{"formula": "α-titanium silicon carbide", "xc": "SCAN", "magnetization M [μB/atom]": 0.0}
{"formula": "orthorhombic BaHo2CuO5", "sg": "Pnma", "xc": "r2SCAN+U", "remark": "in its own antiferromagnetic order; 4f moments left out", "magnetization M [μB/atom]": 0.0}
{"formula": "Heusler-type trimanganese silicide", "xc": "r2SCANh", "magnetization M [μB/atom]": 0.8}
{"formula": "B20 FeGe", "sg": "P213", "xc": "OFR2", "magnetization M [μB/atom]": 0.5, "lab value": "saturation moment per atom = 0.5 μB (cubic B20)"}